crystal	space group	system	functional	average volume per atom [Å³ per atom]	experimental value
wurtzite SiC	-	uniaxially strained by -1% along [11-20]	SevenNet-l3i5 (machine-learned potential)	10.4	unstrained SiC (P63mc): volume 10.34 Å³/atom (diffraction)
cubic ZnTe	-	-	Stillinger-Weber (force field)	28.4	volume 28.22 Å³/atom (diffraction)
cubic Sc3NbN4	Pm-3m	-	r²SCAN	11.0	-
monoclinic ScBN2	C2/m	under biaxial strain of -2.4% in the (001) plane	GGA-PBE	9.2	-
trigonal Ge5Si	P-3m1	-	r²SCAN	22.3	-
Hf2Ti2VSi3	Pm	-1.5% biaxial strain in the (010) plane	GGA-PBE	16.3	-
monoclinic CdZnO2	Cm	starting from monoclinic Cm structure 2	PET-OMat-S (machine-learned potential)	14.6	-
rhombohedral NaLiTa2O6	R3	under biaxial strain of -3% in the (10-10) plane	SevenNet-l3i5 (machine-learned potential)	11.2	-
tetragonal SrSnO3	P4/mbm	under biaxial strain of +0.8% in the (001) plane	MACE-MPA-0 (machine-learned potential)	13.9	unstrained SrSnO3 (Pnma): volume 13.13 Å³/atom (diffraction)
monoclinic Sr3Hf3Al16	C2/m	under biaxial strain of -1% in the (001) plane	PET-OMAD-S (machine-learned potential)	19.9	-
cubic CsRbTeI6	F-43m	uniaxially strained by +4.5% along [001]	LDA	41.9	-
orthorhombic KBiZr2O6	Pmm2	-	GGA-PBE	14.8	-
orthorhombic Ti2W5	Fmmm	uniaxially strained by +1.5% along [001]	GGA-PBEsol	15.8	-
Al2In2BiAs2Sb	Pmm2	-	PET-OMAD-S (machine-learned potential)	29.1	-
η-Hf3N2	-	-	GGA-PBEsol	13.6	-
monoclinic WMoO6	P21/m	under biaxial strain of -1% in the (001) plane	SevenNet-0 (machine-learned potential)	14.4	-
ScGa3O6	R3	+0.75% uniaxial strain along [11-20]	GFN1-xTB (tight binding)	10.1	-
monoclinic Hf2ZrWC4	C2/m	-	SevenNet-l3i5 (machine-learned potential)	12.2	-
tetragonal BaNi2As2	I4/mmm	-	GGA-PBEsol	19.3	-
L10 FeNi	P4/mmm	at 1.5 GPa	PET-OMat-S (machine-learned potential)	11.1	FeNi (P4/mmm) at ambient pressure: volume 11.49 Å³/atom (diffraction)
trigonal RbAgI2	P-3m1	-	SevenNet-l3i5 (machine-learned potential)	40.0	-
monoclinic BiVSe4	P21/m	P21/m starting geometry	LDA	27.5	-
trigonal CaZn2P2	P-3m1	uniaxially strained by -1% along [0001]	GGA-PBEsol	18.4	unstrained CaZn2P2 (P-3m1): volume 19.31 Å³/atom (diffraction)
ZnWO4	P2/c	-0.75% uniaxial strain along [100]	MACE-MPA-0 (machine-learned potential)	11.6	unstrained ZnWO4 (P2/c): volume 11.07 Å³/atom (293 K, diffraction)